DFT results

Calculations on CuHg2GaSe4 (I-4) with r²SCAN+rVV10+SOC yield a volume of 24.8 Å3/atom.
With rVV10, we obtain for monoclinic ordered CrAl$_{0.5}$Ga$_{0.5}$S$_{3}$ (Cm) a volume of 19.7 Å3/atom.
With PET-OMAD-S (machine-learned potential), we obtain for RhB (I41md) a volume of 10.1 Å3/atom.
Calculations on Sr2IrH5 (I4mm) (+2.4% uniaxial strain along [001]) with PBEsol yield a volume of 13.7 Å3/atom.
Calculations on TiSnPtSe6 (P312) (at 3 GPa) with r²SCAN+rVV10 yield a volume of 22.3 Å3/atom.
With LDA, we obtain for monoclinic InPd$_{2}$F$_{8}$ (C2/m) (-0.5% [010] uniaxial strain) a volume of 12.4 Å3/atom.
With PBEsol, we obtain for GeSiC (P3m1) (at 1.5 GPa) a volume of 13.7 Å3/atom.
With PET-OMat-S (machine-learned potential), we obtain for cubic AlAgPdHf (F$\bar{4}$3m) a volume of 17.2 Å3/atom.
With r2SCAN, we obtain for tetragonal CuRu$_{2}$NbHf$_{2}$ (P4mm) a volume of 16.3 Å3/atom.
Calculations on trigonal Al$_{2}$S$_{3}$ (P3m1) with r²SCAN+D3(BJ) yield a volume of 19.4 Å3/atom.
With LDA, we obtain for CuAlSnSe4 (I-4) (-1% biaxial strain in the (001) plane) a volume of 23.3 Å3/atom.
With r²SCAN+rVV10, we obtain for rhombohedral CrMo$_{2}$TaO$_{6}$ (R3) (remark: doubtful) a volume of 10.7 Å3/atom.
Calculations on B1 SrS with PBEsol yield a volume of 26.6 Å3/atom. In the lab, it shows a volume of 27.27 Å³/atom (diffraction).
With PBEsol, we obtain for zinc-blende LiI a volume of 31.8 Å3/atom. When LiI (Fm-3m) is measured, the volume is 27.00 Å³/atom (diffraction).
With PBEsol, we obtain for K2TeS2 (Cmc21) a volume of 27.9 Å3/atom.
With PBEsol, we obtain for monoclinic Na$_{2}$RbGd$_{3}$S$_{6}$ (C2/m) a volume of 24.5 Å3/atom.
Calculations on Na2GeN2 (I4/mmm) (-1.5% biaxial strain in the (100) plane) with CHGNet 0.3.0 (machine-learned potential) yield a volume of 15.4 Å3/atom.
Calculations on tetragonal Sr$_{4}$SbTe$_{2}$Cl (I4/mmm) with r²SCAN+D4 yield a volume of 36.1 Å3/atom.
With WC, we obtain for delafossite CuYO$_{2}$ (R$\bar{3}$m) (ε$_{biax}$ = +0.8% in the (0001) plane) a volume of 15.3 Å3/atom.
Calculations on orthorhombic ZnMo$_{2}$Ti$_{3}$ (Cmmm) with PBEsol yield a volume of 15.2 Å3/atom.
Calculations on orthorhombic Cu$_{4}$CdCaO$_{6}$ (Pmm2) with PBEsol yield a volume of 11.9 Å3/atom.
Calculations on HfO2 (P42/nmc) with HSE06 yield a volume of 11.1 Å3/atom. Experimentally, HfO2 (P21/c) has a volume of 11.53 Å³/atom (diffraction).
With MS-B86bl, we obtain for monoclinic HgAg$_{2}$SiSTe$_{3}$ (Cm) a volume of 29.9 Å3/atom.
Calculations on inverse perovskite InSc$_{3}$N with r2SCAN yield a volume of 17.7 Å3/atom. In experiments on InSc3N (Pm-3m), the volume is 17.60 Å³/atom (diffraction).
With HSE06, we obtain for hexagonal CoTiSi (P6$_{3}$mc) a volume of 12.9 Å3/atom.
With rVV10, we obtain for W2Mo2Se7S (P1) a volume of 21.0 Å3/atom.
Calculations on tetragonal ZnNi$_{2}$Au (I$\bar{4}$m2) with r²SCAN+rVV10 yield a volume of 12.6 Å3/atom.
Calculations on monoclinic Si$_{7}$C (Pm) with LDA yield a volume of 16.8 Å3/atom.
Calculations on monoclinic LaRbKSbSe$_{4}$ (P2/m) with r²SCAN+SOC yield a volume of 32.0 Å3/atom.
With OFR2, we obtain for rhombohedral Hf$_{3}$Sb$_{2}$ (R$\bar{3}$m) a volume of 23.5 Å3/atom.
Calculations on Hf2ZrPb3 (Cmmm) with HSE06 yield a volume of 23.6 Å3/atom.
Calculations on rhombohedral In$_{2}$Zn$_{2}$CdO$_{6}$ (R3m) (at p = 2.5 GPa) with PBEsol yield a volume of 13.2 Å3/atom.